* Ca$_{2}$TiSiO$_{6}$ (space group No. 14): HSE06 calculated bandgap 4.46 eV
* BiOI (space group Cmcm): DD-r2SCANH with spin-orbit coupling calculated bandgap 2.25 eV; vs observed: BiOI (P4/nmm): band gap = 1.7 eV (powder, diffuse-reflectance absorption edge)
* Cs$_{4}$AsI (space group No. 141): HSE06 calculated bandgap 0.61 eV
* Ni$_{3}$PtZn$_{4}$ (space group No. 139): r²SCAN calculated bandgap 0.00 eV
* KTi2F7 (space group C2/c): r2SCAN+U calculated bandgap 1.77 eV
* InAs (space group No. 122): PBE calculated bandgap 0.00 eV; vs observed: InAs (F-43m): band gap = 0.41 eV (0 K, zero-temperature Varshni value quoted from the literature)
* KAgCdS$_{2}$ (space group No. 67): HSEsol calculated bandgap 2.64 eV; vs observed: KAgCdS2 (alloy, P-3m1): band gap = 1.92 eV (diffuse reflectance)
* ordered Cs$_{0.8}$Rb$_{0.2}$Br (space group No. 166): DD-r2SCANH with spin-orbit coupling calculated bandgap 7.25 eV
* InF (space group No. 129): HSE06 calculated bandgap 0.00 eV
* KLaTi$_{2}$O$_{6}$ (space group No. 146): r²SCAN calculated bandgap 2.69 eV
* NaSb$_{4}$F$_{13}$ (space group No. 1): HSE06 calculated bandgap 5.65 eV
* Tl2Au4Se3 (space group Pmmn): HSE06 calculated bandgap 1.49 eV